Simulation summary

Ce6Si4S17 [P-1, no. 2] | PBE | volume 24.0 Å³ per atom; vs lab value: volume = 23.41 Å³/atom (diffraction)
body-centered cubic vanadium | optB88-vdW | bulk modulus 186 GPa; vs lab value: bulk modulus = 158 GPa
rock-salt TiN [Fm-3m] | HSE06+D3 (remark: the same as without the splitting, since it is a metal in HSE06+D3) | highest phonon at Γ with LO-TO splitting 588 cm⁻¹
Heusler Ni2TiGa [Fm-3m] | rVV10 | magnetic moment 0.00 μB per atom
triiron phosphide [I-4, no. 82] | PBE+U | elastic constant C33 168 GPa | elastic constant C44 33.2 GPa | elastic constant C66 35.3 GPa
hexagonal perovskite Ba5Nb4O15 | MS2 | lattice constant a 5.796 Å | lattice constant c 11.796 Å; vs lab value: a = 5.795, c = 11.788 Å (298 K, diffraction)
aluminum arsenide | PET-OMATPES (a learned potential that was trained on r2SCAN), at its own relaxed structure and not DFT's | volume 22.9 Å³ per atom; vs lab value: volume = 22.67 Å³/atom (diffraction)
PbFeO(BO3) [Pnma] | BEEF-vdW | lattice constant a 6.884 Å | lattice constant b 6.040 Å | lattice constant c 8.790 Å; vs lab value: a = 6.984, b = 5.974, c = 8.345 Å (diffraction, on the paper's own axes)
Pd2ZrGa [Fm-3m, no. 225] | r²SCAN | volume 16.5 Å³ per atom
potassium metavanadate [Pbcm, no. 57] | r2SCANh (remark: of the electrons alone, at long wavelengths) | refractive index 1.74 | birefringence 0.0980; vs lab value: refractive index = 1.901 (at 589 nm, greatest principal value), size of the birefringence = 0.142
Rh2FeSn [I4/mmm] | HSE06, corrected for spin-orbit coupling | formation energy -0.64 eV per atom
CsSmCdSe3 [Cmcm, no. 63] | PBE0 (remark: 4f levels left out) | theoretical band gap 3.66 eV; vs lab value: band gap = 2.47 eV (single crystal, (010) face)